First-principles data

- RhPtMo2 (P4/mmm): PET-MAD-S 1.6 (machine-learned potential) G_H 133.7 GPa, Young's modulus (Voigt–Reuss–Hill average) 340.3 GPa, elastic modulus C11 351.5 GPa, elastic modulus C12 212.7 GPa, elastic modulus C13 177.4 GPa, elastic modulus C33 404.9 GPa
- Sn4Cu2In (R-3m), (11-20) in-plane biaxial strain of -1%: r2SCAN meta-GGA atomic volume 23 Å³/atom
- Zn2SbBr (P-4m2): DFT (PBEsol) lowest optical-branch frequency at the BZ center (negative for an imaginary mode) 49.67 cm-1
- Heusler GaNi2Nb (Fm-3m): SevenNet-l3i5 (machine-learned potential) atomic volume 13 Å³/atom
- Ti2HfBa3O9 (P-3m1): MGGAC (remark: doubtful) harmonic mean of the directional hole effective masses 1.242 mₑ
- PdTe2 (palladium ditelluride) (P-3m1): DFT (PBEsol) bulk modulus 70 GPa [observed: bulk modulus 62.9 GPa (trigonal layered CdI2-type, powder, 300 K, high-pressure XRD)]
- SrCaO2 (I41/amd): DFT (PBEsol) G_H 67.03 GPa, Young's modulus (Voigt–Reuss–Hill average) 165.3 GPa, elastic modulus C11 198.2 GPa, elastic modulus C12 52.10 GPa, elastic modulus C13 54.70 GPa
- PbO (lead(II) oxide) (I4/m): DFT (PBEsol) (remark: without LO-TO splitting) maximum zone-center phonon frequency (no LO-TO splitting) 504 cm-1
- Ga2Hf4CN (P-3m1): r2SCAN meta-GGA density 11.56 g/cc, nearest-neighbor distance averaged over all atoms 2.410 Å, lattice constant a 3.251 Å, unit-cell edge length c 13.80 Å, average Hf-site bond length (3 nearest neighbors) 2.252 Å
- InZnY2 (I4/mmm): HSE06 hybrid DFT N(E) within ~0.4 eV of E_F 0.513 states/eV per atom
- Mg2SnGeO6 (C2/m): MACE-MPA-0+D3(BJ) (machine-learned potential) Γ-point frequency of the computational cell's topmost phonon branch 689.1 cm-1
- Sr2Zn4AlGaGe2 (Amm2): r2SCAN meta-GGA density 5.582 g/cc, nearest-neighbor distance averaged over all atoms 2.703 Å, lattice constant a 6.087 Å, unit-cell edge length b 6.091 Å, unit-cell edge length c 10.89 Å, mean Ga–neighbor distance (5 nearest neighbors) 2.565 Å